DFT results

formula  space group  case  expt.  method  remark  highest phonon wavenumber at q = 0 (without LO–TO splitting) [cm-1]
BaSrSb4O12  P2/m, No. 10  -  -  MACE-MPA-0 (machine-learned potential)  without LO-TO splitting  664
W4Ti  R-3m  -  -  EAM (force field)  without LO-TO splitting  303
Ga3AlN4  Amm2, No. 38  +2% uniaxial strain along [010], other dimensions held  -  DFT-PBEsol  without LO-TO splitting  673
CuPt-ordered InGaP2  -  -1.2% biaxial strain in the (10-10) plane  unstrained InGaP2 (alloy, F-43m): highest zone-centre phonon = 372 cm⁻¹ (infrared transmission)  GFN1-xTB (tight binding)  without LO-TO splitting  355
BO2N  -  2D sheet, -0.5% uniaxial strain in its plane, at right angles to a shortest lattice vector  -  SevenNet-0 (machine-learned potential)  without LO-TO splitting  1046
Mg2STe  P3m1  -  -  DFT-PBE  without LO-TO splitting  334
half-Heusler MnNiSb  F-43m, No. 216  -  -  DFT-PBE  without LO-TO splitting  227
ZnCu3O4  I4mm, No. 107  on the lattice of ZnSn3O4  -  PBE+D3(BJ)  without LO-TO splitting  602
WNbSe4  P-3m1, No. 164  -  -  GFN1-xTB (tight binding)  without LO-TO splitting  303
K2TeO3  P-3  -1.5% biaxial strain in the (0001) plane  -  DFT-PBEsol  without LO-TO splitting  751
B2NP  P-4m2, No. 115  -  -  PBE+D3(BJ)  without LO-TO splitting  926
CdZn2S2Se  I-4m2, No. 119  +1% uniaxial strain along [100]  -  DFT-PBEsol  without LO-TO splitting  304
AgAl  P-6m2, No. 187  +2.4% uniaxial strain along [0001], other dimensions held  -  SevenNet-0 (machine-learned potential)  without LO-TO splitting  217
3R-AgAlO2  -  -3.6% uniaxial strain along [0001]  unstrained AgAlO2 (3-layer polytype, R-3m): highest zone-centre phonon = 711 cm⁻¹ (powder, Raman)  DFT-PBEsol  without LO-TO splitting  750
TaTiO4  P-42_1m, No. 113  -  -  MACE-MPA-0 (machine-learned potential)  without LO-TO splitting  663
Al3NP2  P3m1, No. 156  -  -  PET-OMat-S (machine-learned potential)  without LO-TO splitting  657
Ta2O5  I4/mmm  -  -  DFT (LDA)  without LO-TO splitting  1063
Al2Au  Fm-3m, No. 225  on the lattice of Al2Cu  -  PET-OMat-S (machine-learned potential)  without LO-TO splitting  316
Ge-I  -  -  highest zone-centre phonon = 300.6 cm⁻¹ (diamond, Raman)  LAK  without LO-TO splitting  290
YRh2Si2  I4/mmm, No. 139  at 6 GPa  -  DFT-PBEsol  without LO-TO splitting  495
rock-salt RbF  Fm-3m, No. 225  -3% biaxial strain in the (110) plane, other dimensions held  unstrained RbF (Fm-3m): highest zone-centre phonon = 156 cm⁻¹ (far-infrared reflection)  RPBE+D3  without LO-TO splitting  166
Si2GeSn  R3m, No. 160  +2.4% uniaxial strain along [1-100]  -  rVV10  without LO-TO splitting  357
Hf2SnSiO8  I-4m2, No. 119  +3% biaxial strain in the (001) plane  -  DFT-PBE  without LO-TO splitting  895
CsRbCa2I6  P4/mmm, No. 123  -  -  PET-OMat-S+D3(BJ) (machine-learned potential)  without LO-TO splitting  190